Formula & Space group & Case & Functional & Remark & Result & experiment \\
\hline
InCu3O2 & R-3m, no. 166 & (0001) face, thickness t = 6.5 Å & GGA-PBE & - & electron affinity χ 3.73 eV & - \\
hexagonal cadmium selenide & - & - & GGA-PBEsol & - & mean atomic volume 28.7 Å³ per atom & volume 28.05 Å³/atom (diffraction) \\
Cd4Se3Te & P3m1, no. 156 & substitutional Sb impurity at the Cd site (site 2 of 4), 1 out of 16 & HSE & doubtful: a missing or small moment may come from starting with too little spin, or none & calculated widest band gap in the vicinity of the Fermi level 0.669 eV; calculated electronic gap between occupied and empty levels 0.000 eV; net μ_spin per cell 0.000 μB; maximum spin magnetic moment on a single atom 0.000 μB & - \\
GeSi5 & I-4m2, no. 119 & - & HSE06@PBE & - & calculated minimum direct band gap 1.139 eV & - \\